Simulation summary

PBE gives Sn substituting for P (SnP) in In2PAs (R-3m) (1 in 7) a lattice parameter a of 4.057 Å, a lattice parameter c of 19.47 Å, a doped-site bond distance d_avg, averaged over the 6 nearest neighbours of 3.092 Å and a ΔV_atom/V_atom of 2.747 %.
PBE+D3(BJ) gives W2Mo2S3Se5 (P3m1) a lattice parameter a of 3.228 Å and a lattice parameter c of 25.04 Å.
r2SCAN predicts that N substituting for O (NO) (next to 2 Sn) in Ba3Ti2SnO9 (Cmm2) (5.56% N) has a lattice parameter a of 5.705 Å, a lattice constant b of 17.12 Å, a lattice parameter c of 4.145 Å, a doped-site bond distance d_avg, averaged over the 2 nearest neighbours of 2.096 Å and a ΔV_atom/V_atom of 0.879 %.
PBE gives MnSe (R-3m) a lattice parameter a of 3.823 Å and a lattice parameter c of 9.321 Å.
PBE gives rosiaite-type PbSb2O6 a lattice parameter a of 5.397 Å, a lattice parameter c of 5.469 Å, a density ρ of 6.580 g cm⁻³, an average distance from each atom to its closest neighbor of 2.094 Å and a minimum nearest-neighbour distance of 2.031 Å. Measurements on it find a = 5.298, c = 5.375 Å (hexagonal, X-ray diffraction).
PBE predicts that baddeleyite-type TaNO has a lattice parameter a of 5.004 Å, a lattice constant b of 5.062 Å, a lattice parameter c of 5.222 Å, a density ρ of 10.75 g cm⁻³, an average distance from each atom to its closest neighbor of 2.034 Å and a lattice angle β of the conventional cell of 99.72 °. In the lab, it shows a = 4.968, b = 5.037, c = 5.185 Å (powder, on the paper's own axes).
r2SCAN gives Rb2Pd3Se4 (Fddd) a lattice parameter a of 6.403 Å, a lattice constant b of 11.17 Å, a lattice parameter c of 27.59 Å, a density ρ of 5.425 g cm⁻³, an average distance from each atom to its closest neighbor of 2.737 Å and a minimum nearest-neighbour distance of 2.467 Å. In the lab, it shows a = 11.075, b = 27.094, c = 6.355 Å (orthorhombic Fddd, layered kagome, powder XRD, on the paper's own axes).
PBE gives GaF3 (R-3c) a lattice parameter a of 5.114 Å, a lattice parameter c of 13.27 Å, a density ρ of 4.201 g cm⁻³, an average distance from each atom to its closest neighbor of 1.921 Å and an avg. distance from Ga to its 6 NNs of 1.921 Å. As measured, GaF3 (R-3c) has a = 5.012, c = 12.99 Å (293 K, diffraction) and a density of 4.47 g/cm³ (rhombohedral).
r2SCAN predicts that Ag substituting for Pb (AgPb) in Pd6ZnPb (P4/mmm) (1 in 4) has a lattice parameter a of 5.704 Å, a lattice parameter c of 3.841 Å, a doped-site bond distance d_avg, averaged over the 12 nearest neighbours of 2.821 Å and a ΔV_atom/V_atom of -1.207 %.
PBEsol gives TaWGe4 (Cmmm) a lattice parameter a of 4.717 Å, a lattice constant b of 8.303 Å, a lattice parameter c of 4.717 Å, a density ρ of 11.78 g cm⁻³, an average distance from each atom to its closest neighbor of 2.714 Å and a minimum nearest-neighbour distance of 2.708 Å.
PBEsol predicts that TeSe (C2) has a lattice parameter a of 13.26 Å, a lattice constant b of 4.143 Å, a lattice parameter c of 7.208 Å, a density ρ of 6.192 g cm⁻³, an average distance from each atom to its closest neighbor of 2.665 Å and a lattice angle β of the conventional cell of 122.9 °.
PBEsol predicts that cubic Mg2Sn has a lattice parameter a of 6.741 Å. In the lab, it shows a = 6.784 Å (antifluorite).
r2SCAN predicts that Mo substituting for Ti (MoTi) (site 2 of 2) in ZrTi4N5 (C2/m) (1 in 12) has a lattice parameter a of 10.12 Å, a lattice constant b of 3.056 Å, a lattice parameter c of 7.483 Å, a doped-site bond distance d_avg, averaged over the 6 nearest neighbours of 2.209 Å and a ΔV_atom/V_atom of 0.298 %.
r2SCAN predicts that PdAuCuSn2 (P3m1) has a lattice parameter a of 4.471 Å, a lattice parameter c of 10.99 Å, a density ρ of 10.55 g cm⁻³, an average distance from each atom to its closest neighbor of 2.648 Å and a minimum nearest-neighbour distance of 2.598 Å.
PBEsol gives wurtzite BeO (P63mc) a lattice parameter a of 2.696 Å, a lattice parameter c of 4.378 Å, a density ρ of 3.014 g cm⁻³, an average distance from each atom to its closest neighbor of 1.646 Å and a minimum nearest-neighbour distance of 1.646 Å. Measurements on it find a = 2.698, c = 4.376 Å (wurtzite) and a density of 3 g/cm³ (fiber).
PBEsol predicts that La3Ag4Sn4 (Immm) has a lattice parameter a of 4.698 Å, a lattice constant b of 7.327 Å, a lattice parameter c of 15.58 Å, a density ρ of 8.191 g cm⁻³, an average distance from each atom to its closest neighbor of 2.917 Å and an avg. distance from Ag to its 5 NNs of 2.825 Å.
PBE+D3(BJ) predicts that N substituting for S in HfSnSSe3 (P3m1) (1 in 4) has a lattice parameter a of 3.693 Å, a lattice parameter c of 11.87 Å, a doped-site bond distance d_avg, averaged over the 3 nearest neighbours of 2.184 Å and a ΔV_atom/V_atom of -3.267 %.
PBEsol gives As substituting for S (AsS) (next to 1 Hg and 3 Zn) in CdHgZn2S4 (P3m1) (under +2.4% of biaxial strain in the (0001) plane, 6.25% As) a lattice parameter a of 4.039 Å, a lattice parameter c of 12.95 Å, a doped-site bond distance d_avg, averaged over the 4 nearest neighbours of 2.467 Å and a ΔV_atom/V_atom of 0.627 %.
PBE predicts that GaAl3N4 (Pmc21) has a lattice parameter a of 3.150 Å, a lattice constant b of 10.91 Å and a lattice parameter c of 5.082 Å.
PBEsol predicts that substitutional Ti (TiCr) in alpha-Cr (12.5% Ti) has a lattice parameter a of 2.852 Å, a doped-site bond distance d_avg, averaged over the 8 nearest neighbours of 2.470 Å and a ΔV_atom/V_atom of 4.028 %.
PBE predicts that Ca2In2O5 (Ima2) has a lattice parameter a of 15.23 Å, a lattice constant b of 5.933 Å and a lattice parameter c of 5.824 Å.
r2SCAN gives CoNi (R-3m) a lattice parameter a of 2.453 Å and a lattice parameter c of 12.20 Å.
PBEsol predicts that TaSi2 (P3_112) has a lattice parameter a of 4.765 Å and a lattice parameter c of 6.555 Å.
PBE gives YScGaN3 (P3m1) a lattice parameter a of 3.268 Å and a lattice parameter c of 7.777 Å.